compound, symmetry, system, method, remark, result, observed
In2GaAlO6, Cm, -, MACE-MPA-0 (machine-learned potential), -, lowest ω_opt(Γ) (< 0 if imaginary) -72.03 1/cm, -
Ga6Al2P7As, P3m1, +0.75% equibiaxial strain in (0001), GFN1-xTB (tight binding), -, cell volume per atom 22.6 Å^3/atom, -
ScAlN2, R-3m, -, HSEsol, -, "computed direct gap Eg,dir 3.875 eV", -
IrPt, Cmmm, -, DFT (r2SCAN), -, electronic DOS in a window of about ±0.2 eV centered on the Fermi energy 1.130 states/eV per atom; mean Fermi speed 5.963 10⁵ m/s, -
24R-SiC, -, -1% equibiaxial strain in (0001), PET-OMat-S (machine-learned potential), -, cell volume per atom 10.3 Å^3/atom, "unstrained SiC (24-layer polytype, R3m): volume 10.37 Å³/atom (diffraction)"
Mg2SiO4, I4/mmm, -, PET-OMAD-S (machine-learned potential), -, cell volume per atom 9.2 Å^3/atom, Mg2SiO4 (Pnma): volume 10.37 Å³/atom (diffraction)
Ge3SiO8, Cmmm, +2% equibiaxial strain in (001), PET-OMAD-S (machine-learned potential), -, elastic strain energy 8.006 meV/atom; mean biaxial stress (tension positive) 6.793 GPa, -
Si, -, -, GFN1-xTB (tight binding), -, empirically estimated Vickers hardness 7.065 GPa; vL (polycrystal) 8.306 km s⁻¹; transverse wave speed cT in a polycrystalline solid 4.696 km s⁻¹; θD from the mean sound velocity 555.1 K, "Knoop hardness 1150 kgf/mm² (diamond, 300 K), longitudinal speed of sound 9 km/s (cubic), transverse speed of sound 5.3 km/s (cubic), Debye temperature 625 K (approximate value)"
Cd4SSeTe2, Pm, -1.5% equibiaxial strain in (001), Stillinger-Weber (force field), -, cell volume per atom 29.4 Å^3/atom, -
monoclinic CoGe, -, -, PW91, -, computed VBM–CBM gap 0.00 eV, "CoGe (P213): band gap 0 eV (metallic, no gap)"
CsCl-type CsI, -, under 4 GPa, CHGNet 0.3.0 (machine-learned potential), -, cell volume per atom 41.0 Å^3/atom, CsI (Pm-3m) at ambient pressure: volume 47.62 Å³/atom (diffraction)
In2PBr, P-6m2, -, DFT-LDA, -, lowest ω_opt(Γ) (< 0 if imaginary) -26.31 1/cm, -
B2 AuMg, Pm-3m, -, PET-OMat-S (machine-learned potential), without LO-TO splitting, top zone-centre optical mode 188 1/cm, -
Ni, -, -, DFT (PBEsol), -, magnetic moment per atom 0.62 μB/atom, saturation moment per atom 0.6 μB (fcc)
HgZnSiSe2S2, P-4, -, mBJ, -, conduction-band effective mass 0.28 m_0, -
SiSn, Pmma, -2.4% equibiaxial strain in (001), DFT (PBEsol), doubtful, lowest ω_opt(Γ) (< 0 if imaginary) 21.71 1/cm, -
SnPtS2Se2, -, ultrathin sheet, DFT (r2SCAN), -, hole effective mass mh* harmonically averaged over directions 0.415 m_0, -
ScGaO3, Cm, -, DFT (PBE), doubtful, hole effective mass mh* harmonically averaged over directions 2.748 m_0, -
Pt3PdSi4, Pm, -1% biaxial strain in the (010) plane, MACE-MPA-0 (machine-learned potential), -, cell volume per atom 15.0 Å^3/atom, -
Al3P2As, Imm2, -, PBEsol+D3, doubtful, conduction-band effective mass 0.31 m_0, -
C, -, "ultrathin sheet, uniaxial strain of +2% in the sheet plane, transverse to the shortest primitive vector", GFN1-xTB (tight binding), without LO-TO splitting, top zone-centre optical mode 1465 1/cm, -
Sr2SO5, C2/m, -, DFT (PBEsol), -, enthalpy of formation -2.41 eV/atom, -
vacancy-ordered double perovskite Cs2TeCl6, -, -, DFT (r2SCAN), -, cell volume per atom 32.6 Å^3/atom, volume 31.69 Å³/atom (diffraction)
InGaAs2, P3m1, "+1.5% biaxial strain in the (11-20) plane, other dimensions held", hybrid DFT (HSE06), -, computed VBM–CBM gap 0.18 eV, "unstrained Ga0.5In0.5As (alloy, F-43m): band gap 0.81 eV"
CuAu-ordered Ga2SbAs, P-4m2, -, RPBE, -, cell volume per atom 27.7 Å^3/atom, -
In2Ga2AsSb3, Cm, +1.5% equibiaxial strain in (001), DFT (r2SCAN), -, cell volume per atom 30.8 Å^3/atom, -
Nb3CP2, P-3m1, -, DFT (PBEsol), -, cell volume per atom 14.2 Å^3/atom, -
molysite (FeCl3), -, -, rVV10, -, largest local magnetic moment (spin contribution) 3.687 Bohr magnetons, "ordered moment 4.3 μB (for Fe, 4.2 K)"
Mg3ZnS4, P4/mmm, -, PBE+D3, -, cell volume per atom 17.2 Å^3/atom, -
NbTe2, -, ultrathin sheet, DFT (r2SCAN), -, electronic DOS in a window of about ±0.2 eV centered on the Fermi energy 0.982 states/eV per atom; mean 2D Young's modulus 63.51 N/m, -
NiFe, R-3m, +1% [0001] uniaxial strain, MACE-MPA-0 (machine-learned potential), -, cell volume per atom 11.5 Å^3/atom, unstrained NiFe (P4/mmm): volume 11.49 Å³/atom (diffraction)
Ga2AlNP2, Imm2, under 5 GPa, r²SCAN+rVV10, -, "computed direct gap Eg,dir 0.753 eV", -